Computed values

Q: What does r2SCAN+rVV10 give for Na2CdGeS4 (space group #7) (spin polarization neglected)?
A: The atomic volume is 24.6 A^3/atom.

Task: estimate the DFT (r2SCAN) result for Sr8Ru4WTeO24 (space group #10).
Answer: spin-spiral stabilization energy relative to the most stable collinear configuration 1.0 meV per magnetic atom

Q: What does r2SCAN+U give for LiMnRhO4 (space group #91)?
A: The ρ is 5.29 g/cm3 and the decomposition energy ΔEd (compound minus competing phases) is -28 meV atom⁻¹.

Q: What does DFT (r2SCAN) give for Hf2SiN4 (space group Imma)?
A: The net magnetization is 0.00 μB/atom.

Task: estimate the r2SCAN+rVV10 result for K2CuBi (space group #63).
Answer: formation energy -0.29 eV per atom

Task: estimate the r2SCAN+rVV10 result for RuSnSi2As5 (space group #61).
Answer: net magnetization 0.00 μB/atom

Q: What does r2SCAN+rVV10 give for Ba4Bi2O (space group #107)?
A: The formation energy is -1.73 eV per atom.

Q: What does DFT (r2SCAN) give for cesium monosilicide (space group #142)?
A: The ρ is 3.54 g/cm3, the decomposition energy ΔEd (compound minus competing phases) is 13 meV atom⁻¹ and the cohesion energy is 2.83 eV per atom.

Q: What does HSE06+D3 give for MgGeO2(OH)2 (space group #4)?
A: The formation energy is -1.81 eV per atom.

Task: estimate the DFT (r2SCAN) result for strontium bromide (space group #136).
Answer: atomic volume 39.3 A^3/atom
Experimentally, SrBr2 (P4/n) has a volume of 32.08 Å³/atom (diffraction).

Task: estimate the r2SCAN+rVV10 result for Ba3Bi2 (space group #167).
Answer: atomic volume 53.2 A^3/atom

Task: estimate the r2SCAN+rVV10 result for FeSi3P5 (space group #1).
Answer: ρ 3.45 g/cm3, decomposition energy ΔEd (compound minus competing phases) 64 meV atom⁻¹ and cohesion energy 4.34 eV per atom

Q: What does DFT (r2SCAN) give for Au2RuO5 (space group #74)?
A: The formation energy is -0.50 eV per atom.

Q: What does DFT (r2SCAN) give for Sc4B3Bi (space group #67)?
A: The maximum local moment m_max is 0.32 μB, the saturation magnetic polarisation Js is 0.02 T and the modulus of the electron spin polarization P(EF) is 2 %.

Q: What does DFT (r2SCAN) give for CrAgAl2 (space group #123)?
A: The atomic volume is 15.4 A^3/atom.

Q: What does DFT (r2SCAN) give for CaAl5P3 (space group P21/m)?
A: The atomic volume is 20.4 A^3/atom.

Task: estimate the derived from diffusion Monte Carlo on cohesion (with LDA's fixed nodes) and from the RPA on formation and cohesion (on r2SCAN's orbitals) result for boron trioxide-II.
Answer: RPA underestimation of the cohesive energy 0.40 eV per atom

Q: What does DFT (PBEsol) give for the (211) ZrTiMn4 surface (space group #216)?
A: The surface energy is 3.04 J/m2.

Q: What does DFT (r2SCAN) give for TaV3Al12 (space group #136)?
A: The ρ is 4.62 g/cm3, the decomposition energy ΔEd (compound minus competing phases) is 3 meV atom⁻¹, the cohesion energy is 4.41 eV per atom and the density of states at the Fermi level is 0.16 per eV per atom.

Q: What does DFT (r2SCAN) give for Ba2CrRuO6 (space group P-3m1)?
A: The formation energy is -2.42 eV per atom.

Task: estimate the DFT (r2SCAN) result for tetragonal BaC2 (space group I4/mmm).
Answer: atomic volume 23.1 A^3/atom

Q: What does hybrid DFT (HSE06) give for silver orthovanadate (space group #63)?
A: The net magnetization is 0.00 μB/atom.

Q: What does HSE06, with r2SCAN's spin-orbit correction give for In3Al5As8 (space group P-4) (light: lamp, lifetime: 1, gap: HSE06, bands: semilocal)?
A: The calculated energy gap of the cell's light-absorbing material is 1.77 eV.

Q: What does DFT (r2SCAN) give for BaGeO2 (space group #2)?
A: The formation energy is -2.29 eV per atom.

Task: estimate the DFT (r2SCAN) result for Hf2VAu (space group #129).
Answer: atomic volume 18.6 A^3/atom

Q: What does r2SCAN+rVV10 give for ScGaSb2 (space group #156)?
A: The atomic volume is 26.8 A^3/atom.

Q: What does DFT (r2SCAN) give for CaSnNbN3 (space group Pbcn) (no spin)?
A: The ρ is 5.18 g/cm3 and the cohesion energy is 5.25 eV per atom.

Q: What does r2SCAN+rVV10 give for Si3S4 (space group #5)?
A: The calculated smallest valence-to-conduction band separation at the same k-point is 1.78 eV.

Q: What does hybrid DFT (HSE06) give for Rb2Se2O7 (space group #1)?
A: The calculated smallest valence-to-conduction band separation at the same k-point is 5.41 eV and the calculated band gap with SOC is 5.39 eV.

Q: What does hybrid DFT (HSE06) give for La3InO6 (space group #36)?
A: The calculated energy gap is 4.28 eV.

Task: estimate the r2SCAN+rVV10 result for Sc3AsO6 (space group #143).
Answer: calculated smallest valence-to-conduction band separation at the same k-point 2.03 eV

Task: estimate the DFT (r2SCAN) result for CaHg2As2 (space group #164).
Answer: ρ 7.95 g/cm3, decomposition energy ΔEd (compound minus competing phases) 68 meV atom⁻¹, cohesion energy 2.21 eV per atom and density of states at the Fermi level 0.03 per eV per atom